formula, symmetry, system, functional, V/N [A^3/atom], measured
B4CO4, No. 82, at 5 GPa, DFT-PBEsol, 6.5, -
Sr2HfO4, Pbam, +3% biaxial strain in the (001) plane, DFT-HSE06, 15.5, -
HfRu2Ga, No. 71, -, r²SCAN+SOC, 15.1, -
Ni4Sn5Ge3, No. 215, -, DFT-r2SCAN, 18.3, -
BaIn2, No. 74, -, DFT-HSE06, 32.6, -
GdGeO, No. 12, -, DFT-r2SCAN, 18.3, -
CuRh3, No. 123, -, PET-OMat-S (machine-learned potential), 13.6, -
BaAu2P2, No. 11, -, HSE03+SOC, 21.0, -
Mg2TiZn6, No. 191, -, BEEF-vdW, 16.6, -
Rb2ZrCl2I4, No. 12, +1.5% biaxial strain in the (001) plane, PET-OMAD-S (machine-learned potential), 37.5, -
AgCl, P63/mmc, -, DFT-PBEsol, 19.9, AgCl (Fm-3m): volume 21.33 Å³/atom (diffraction)
YAuS2, No. 166, -, SCAN+rVV10, 26.2, -
SrW2O6, C2/m, -1% biaxial strain in the (001) plane, DFT-r2SCAN, 13.9, -
SiSn, No. 44, at 1 GPa, DFT-r2SCAN, 28.1, -
Pb3ZnSTe3, No. 38, -, r²SCAN+rVV10+SOC, 31.6, -
W2Rh3Zn, P4/mmm, -, DFT (LDA), 13.8, -
AuZn2Al6, No. 189, -, DFT-r2SCAN, 16.3, -
GaAlAsSb, No. 25, at 3 GPa, DFT-r2SCAN, 24.8, -
LiNbOsGe, No. 216, -, DFT-PBEsol, 14.1, -
Ba4In5GaSi2, Imm2, -, DFT-r2SCAN, 32.6, -
beta-zirconium monosilicide, -, -, DFT-PBEsol, 17.2, volume 17.49 Å³/atom (diffraction)
Ti3HfCN3, No. 107, -, DFT-HSE06, 10.1, -
TiRh7, No. 225, +1% biaxial strain in the (001) plane, GFN1-xTB (tight binding), 14.3, -
Ga2BAlN3Sb, Pm, -, DFT-PBEsol, 12.9, -